DFT results

Task: estimate the HSE06 result for Cu₂Al₂SeS₃ (space group No. 5).
Answer: calculated direct band gap 2.86 eV, ρ_calc 3.80 g/cm3 and formation energy with respect to competing phases 6 meV per atom

Task: estimate the r2SCAN+U result for O′3-type Na₃Co₂SbO₆ (remark: without scattering by spins).
Answer: lattice thermal conductivity along the a axis at 300 K from the Boltzmann transport equation with r2SCAN+U 8.73 W/(m K), b-axis κ_L at 300 K from the phonon BTE with r2SCAN+U 7.84 W/(m K), phonon thermal conductivity in the c direction at 300 K from the BTE with r2SCAN+U force constants 5.70 W/(m K), largest principal value of the r2SCAN+U BTE lattice thermal conductivity tensor at 300 K 8.74 W/(m K) and directionally averaged isotopically pure lattice thermal conductivity κ_lat at 300 K from the Boltzmann transport equation with r²SCAN+U 7.34 W/(m K)

Task: estimate the r²SCAN result for Mg₆GeO₈ (space group No. 225).
Answer: B_0 151 GPa

Q: What does r²SCAN give for FeCo₅Ga₄ (space group No. 123)?
A: The hyperbolic bandwidth is 0.00 eV, the chroma √(a*² + b*²) is 2, the CIELAB lightness is 77.3, the a* (+ red, − green) is -2, the yellowness (b*) is 1 and the lowest of the three principal plasma energies is 2.29 eV.

Task: estimate the r²SCAN result for Mn₇F₁₆ (space group No. 12) (temperature: 300).
Answer: relative weight of four-phonon processes in the scattering of heat-conducting phonons at 300 K (r2SCAN Boltzmann transport) 12.4 % and phonon mean free path at 50% cumulative lattice thermal conductivity at 300 K (BTE, r2SCAN) 13.8 nm

Q: What does r²SCAN give for Hf₂Al₄C₅ (space group No. 166)?
A: The volume per atom is 11.8 A^3/atom.

Task: estimate the r²SCAN result for Pr₂Pd₃Ge₅ (space group No. 72).
Answer: ρ_calc 8.32 g/cm3, formation energy with respect to competing phases -10 meV per atom and density of states at the Fermi level 0.30 per eV per atom

Q: What does r²SCAN give for a Hf₄SiN₂(130) slab (space group No. 63)?
A: The surface formation energy is 1.63 J m⁻².

Q: What does r²SCAN give for a Hf₄ZrN₆(025) slab (space group No. 63)?
A: The surface formation energy is 1.88 J m⁻².

Q: What does r2SCAN+rVV10 give for InPO₄·H₂O (space group No. 2)?
A: The B_0 is 63 GPa.

Task: estimate the HSE06, with r2SCAN's spin-orbit correction result for HgIn2S4 (space group Fd-3m) (wavelength: 355, thickness: 2000, diameter: 50, bias: 3, gap: HSE06, bands: hse06).
Answer: calculated energy gap of the photodiode's absorbing layer 1.42 eV

Task: estimate the Boltzmann equation in r2SCAN result for GaAl₇N₈ (space group No. 8).
Answer: ratio of maximum to minimum directional lattice thermal conductivity at 300 K from the Boltzmann transport equation with the r2SCAN functional 1.18, lowest directional κ_L at 300 K (r2SCAN, phonon BTE) 124.81 W/(m K), mean fractional phonon linewidth at T = 300 K from r²SCAN Boltzmann transport calculations 0.20 % and r2SCAN direction-averaged lattice thermal conductivity κ_L at 300 K 139.12 W/(m K)

Q: What does r²SCAN give for YRu₂SiC (space group No. 63)?
A: The modulus of rigidity is 84 GPa and the elastic modulus (E) is 220 GPa.

Task: estimate the Ziman's formula (on r2SCAN's electron-phonon coupling, with PBEsol's spin-orbit correction) result for Ba₃Au₄Sn₄ (space group No. 71).
Answer: temperature coefficient of the phonon-limited resistivity at 300 K (r2SCAN, with any spin-orbit correction) 0.339 % per K

Task: estimate the G0W0 from r2SCAN result for Bi2MgO5 (space group Pbca).
Answer: G0W0 onset of fast impact ionisation for electrons 6.48 eV, calculated G0W0 band gap used for the impact ionization rates 2.00 eV, onset energy of fast impact ionization for holes (G0W0) 4.1 eV and G0W0 quasiparticle lifetime of electrons 15 eV above the conduction band minimum 1.53 fs

Experiment gives CaMgSn (Pnma) a volume of 26.68 Å³/atom (diffraction).
Task: estimate the r²SCAN result for CaMgSn (space group No. 62).
Answer: volume per atom 26.9 A^3/atom